HgGa4As4Se (space group R3m) / HSE06 hybrid DFT / maximum directional lattice thermal conductivity κ<sub>lat</sub> at T = 300 K (BTE with HSE06 force constants): 7.46 W m-1 K-1
LaPtAg (space group Cmcm) / r2SCAN meta-GGA / ΔH<sub>f</sub>: -0.8 eV per atom
SnGa<sub>2</sub>MgN<sub>4</sub> (space group Pmn2<sub>1</sub>), (110) surface plane / r2SCAN+rVV10 / ionization potential: 5.5 eV
MoCr3 (space group Cmcm), (010) surface, no spin / DFT-LDA / surface energy: 3.4 J/m2
BiSe2 (space group C2/m) / r2SCAN+D4 / ΔH<sub>f</sub>: -0.3 eV per atom
V<sub>3</sub>NaO<sub>7</sub> (space group Pmmn) / r2SCAN+U / shear elastic modulus: 27 GPa / tensile modulus: 68 GPa
Hf<sub>3</sub>LiSi<sub>3</sub> (space group C2/m) / r2SCAN meta-GGA / ΔH<sub>f</sub>: -0.7 eV per atom
Al<sub>2</sub>ZnSe<sub>2</sub>S<sub>2</sub> (space group C2) / AMSET without the carriers' screening of phonons (r2SCAN's bands fitted to HSE06's, with spin-orbit coupling) / hole mobility at 600 K (AMSET): 5 cm2/V·s / maximum p-type power factor at 600 K from AMSET: 9.4 μW/(cm K²) / p-type Seebeck coefficient S (10¹⁹ cm⁻³, 600 K, AMSET): 517 μV K⁻¹ / dimensionless figure of merit at 600 K, optimized over hole concentration, for an assumed phonon thermal conductivity: 0.45 / AMSET-calculated p-type mobility at 600 K along the axis with the second-highest mobility: 2 cm2/V·s / intrinsic hole–polar-phonon scattering rate at 600 K: 295.9 per ps
MgAuF5 (space group P-1) / r2SCAN meta-GGA / B<sub>0</sub>: 38 GPa
In<sub>3</sub>Ni<sub>2</sub> (space group P-3m1) / r2SCAN meta-GGA / atomic volume: 18 Å³/atom; vs measured: volume = 17.65 Å³/atom (diffraction)
Al<sub>3</sub>FeSc<sub>3</sub>Ge<sub>2</sub> (space group P-62m) / Meep, on r2SCAN / polarization extinction ratio (PER) of the wire grid at 248 nm: 30.4 dB / wire-grid transmittance T at λ = 248 nm: 47 %
Ti<sub>2</sub>In<sub>2</sub>O<sub>7</sub> (space group C2/m), gap: HSE06, wavelength: 589, thickness: 500 / r2SCAN with independent particles and HSE06's gap, at long wavelengths / independent-particle refractive index in the long-wavelength limit: 1.974 / long-wavelength birefringence in the independent-particle approximation: 0.057
MgCrTiP<sub>3</sub>O<sub>12</sub> (space group R3c) / r2SCAN+U (remark: without scattering by spins) / κ<sub>ph</sub>,a (300 K, r2SCAN+U BTE): 4.27 W m-1 K-1 / b-axis κ<sub>L</sub> at 300 K from the phonon BTE with r2SCAN+U: 4.27 W m-1 K-1 / r²SCAN+U Boltzmann transport lattice thermal conductivity κ<sub>lat</sub> along [001] at 300 K: 3.89 W m-1 K-1 / largest principal value of the r2SCAN+U BTE lattice thermal conductivity tensor at 300 K: 4.27 W m-1 K-1 / directionally averaged isotopically pure lattice thermal conductivity κ<sub>lat</sub> at 300 K from the Boltzmann transport equation with r²SCAN+U: 4.15 W m-1 K-1
RuCaSi (space group P4/nmm) / r2SCAN meta-GGA / volumetric mass density: 4.68 g/cm³ / decomposition energy (negative if stable): -66 meV atom⁻¹ / cohesive energy E<sub>c</sub>: 5.07 eV per atom / N(E<sub>F</sub>): 0.32 per eV per atom
CuV (space group P4/nmm) / r2SCAN meta-GGA / net magnetization: 0.0 μB/atom
defect chalcopyrite Ga<sub>2</sub>ZnS<sub>4</sub> (space group I-4) / HSE06 with spin-orbit coupling where it matters, over all directions / m<sub>e</sub>*: 0.26 m0